First-principles data

[PET-MAD-S 1.6 (machine-learned potential)] Pt₄S₄SiSn₃ in P1: volume = 18.8 Å3/atom
[WC] GeMg₃Te₄ in I4̄2m: average electron effective mass = 0.48 m_0
[DFT-r2SCAN] Sn5Ge4Si in Imm2, +2.25% shear strain between [001] and [100]: average distance from each atom to its closest neighbor = 2.608 Å, shortest center-to-vertex distance in the Sn coordination polyhedron = 2.635 Å, maximum first-shell Sn–neighbour separation r_max = 2.791 Å
[DFT-HSE06] GeHfO₈Ti₂ in Immm: calculated E_g (direct) = 3.439 eV
[DFT (LDA)] alpha-cadmium sulfate, at 8 gigapascals: calculated E_g (direct) = 4.279 eV
[PET-OMAD-S (machine-learned potential)] Be₃S₂Se₂Zn in R3m, -1.5% isotropic strain within the (0001) plane: ΔE vs. the undeformed cell = 4.176 meV/atom, average in-plane stress (tensile positive) = -2.720 GPa
[DFT-r2SCAN] AsB₃N₂ in I4̄m2, +2.25% uniaxial strain parallel to [110]: calculated E_g (direct) = 1.377 eV
[PET-OMAD-S (machine-learned potential)] nickel monoboride (NiB) in I4₁/amd: volume = 7.9 Å3/atom; vs measured: NiB (Cmcm): volume 8.02 Å³/atom (diffraction)
[DFT (LDA)] Al₃Co₄Ti in I4/mmm (remark: doubtful: it includes the strain energy of another functional's geometry): enthalpy of formation = -0.63 eV atom⁻¹
[r²SCAN+rVV10] InAl3O6 in Cm: average electron effective mass = 0.36 m_0
[DFT-PBEsol] NNiTi₃ in Cmcm: volume = 12.4 Å3/atom
[TM] HfMoSe₃Te in P3m1, same cell size and shape as TiMoSe₃Te: DOS near E_F (about ±0.2 eV) = 0.226 states/eV per atom
[DFT-r2SCAN] SrAgO2 in P4/mmm: cell parameter a = 4.202 Å, c = 3.366 Å, ρ = 6.357 g/cc, average distance from each atom to its closest neighbor = 2.249 Å
[DFT-PBEsol] calcium oxide (CaO) in Pm3̄m: energy relative to the rock-salt phase = 460.3 meV/atom
[DFT-r2SCAN] SrPd4O8 in R-3m: enthalpy of formation = -0.84 eV atom⁻¹
[SevenNet-l3i5 (machine-learned potential)] MgZn7S6O2 in P3m1: enthalpy of formation = -1.00 eV atom⁻¹
[DFT-r2SCAN] NP₇Sn₄ in R3: ρ = 4.918 g/cc, average distance from each atom to its closest neighbor = 2.199 Å, cell parameter a = 8.731 Å, c = 10.83 Å, average nearest-neighbor distance for nitrogen atoms = 1.700 Å, average nearest-neighbor distance for phosphorus atoms = 2.069 Å
[HSE06+D3(BJ)] TeOF2 in P1: wavenumber of the lowest-lying optical phonon at the Brillouin zone centre (negative if imaginary) = 126.0 1/cm
[DFT-HSE06] AlInN₂ in R3̄m, at 12 gigapascals: calculated energy gap = 3.61 eV; vs measured: Al0.5In0.5N (alloy, wurtzite, P63mc): optical gap 2.56 eV (film, sputtered on sapphire, degenerate n-type 10^20-10^21 cm-3, Burstein-Moss shifted)
[HISS] BiGa₃SeTe₅ in Cm: calculated energy gap = 0.63 eV
[DFT-HSE06] AuTaZn₄ in P6/mmm: DOS near E_F (about ±0.2 eV) = 0.278 states/eV per atom
[DFT-PBEsol] Sr2Pd in I4/mcm (remark: without LO-TO splitting): ω_max(Γ) = 135 1/cm
[optB88-vdW] ClCuO₂Sr₂ in R3̄m (remark: doubtful): harmonic mean of the directional hole effective masses = 8.359 m_0
[DFT-HSE06] CaAu2GaAl in I-4m2: enthalpy of formation = -0.58 eV atom⁻¹